Computed values

compound	symmetry	case	functional	remark	computed E_g^opt [eV]	measured
Cs2HgSn3S8	P212121	on the r2SCAN+rVV10 structure	r2SCAN+rVV10 with independent particles and HSE06's gap, where absorption reaches 1 per μm	-	2.65	band gap 2.72 eV (orthorhombic)
cristobalite-like boron phosphate	-	r2SCAN-optimized structure	G0W0 and the Bethe-Salpeter equation, for the lowest exciton, which may be dark or indirect	estimated for the indirect exciton, with the direct one at 10.22 eV	9.96	-
Ba2B10O17	P-1	on the r2SCAN structure	G0W0 and the Bethe-Salpeter equation, for the lowest exciton, which may be dark or indirect	-	7.53	-
Dy4GaSbS9	Aea2	r2SCAN-optimized structure	G0W0 and the Bethe-Salpeter equation, for the lowest exciton, which may be dark or indirect	4f levels left out	3.19	band gap 2.58 eV (orthorhombic)
NaV2O5	Pmmn	geometry optimized at the r²SCAN+U level	r2SCAN+U with independent particles and G0W0's gap, where absorption reaches 1 per μm	-	1.83	optical gap 0.9 eV (single crystal, 300 K, ellipsometry)
monoclinic tungsten trioxide	P21/c	r2SCAN-optimized structure	r2SCAN with independent particles and HSE06's gap, where absorption reaches 1 per μm	-	3.54	band gap 2.8 eV (approximate)
potassium red bronze (KMo3O9)	-	geometry optimized at the r²SCAN+U level	r2SCAN+U with independent particles and HSE06's gap, where absorption reaches 1 per μm	-	1.12	-
tetragonal zirconia	-	r2SCAN-optimized structure	r2SCAN with independent particles and G0W0's gap, where absorption reaches 1 per μm	by direct transitions alone, 0.09 eV above the indirect gap	6.15	band gap 5.8 eV (tetragonal)
Hg7InS6Cl5	P-1	geometry: r2SCAN-rVV10	r2SCAN+rVV10 with independent particles and HSE06's gap, where absorption reaches 1 per μm	-	2.97	Hg7InS6Cl5 (triclinic): band gap 2.54 eV
sodium trihydrogen selenite	P21/c	r2SCAN-optimized structure	r2SCAN with independent particles and HSE06's gap, where absorption reaches 1 per μm	by direct transitions alone, 0.16 eV above the indirect gap	5.96	optical gap 4.95 eV (α, single crystal, 293 K, optical absorption edge)
cubic cesium silver indium chloride	-	geometry: r2SCAN-rVV10	r2SCAN+rVV10 with independent particles and HSE06's gap, where absorption reaches 1 per μm	-	3.12	-
sodium hexatitanate	C2/m	r2SCAN-optimized structure	r2SCAN with independent particles and HSE06's gap, where absorption reaches 1 per μm	-	4.66	band gap 3.5 eV (powder)